Task: estimate the SevenNet-l3i5 (machine-learned potential) result for barium zirconium vanadium sulfide (Ba2ZrVS6) [P-3m1].
Answer: volume 24.4 Å³ per atom

Q: What does MACE-MPA-0 (machine-learned potential) give for Cu2MgO6Si2 [R-3]?
A: The volume is 13.0 Å³ per atom.

Task: estimate the DFT (PBEsol) result for diindium monoxide (In2O) [Pn-3m].
Answer: volume 20.8 Å³ per atom

As measured, BiFeO3 (R3c) at ambient pressure has a volume of 12.40 Å³/atom (10 K, diffraction).
Task: estimate the DFT-LDA result for bismuth iron oxide (BiFeO3) [P4mm] (at 3 GPa).
Answer: volume 12.2 Å³ per atom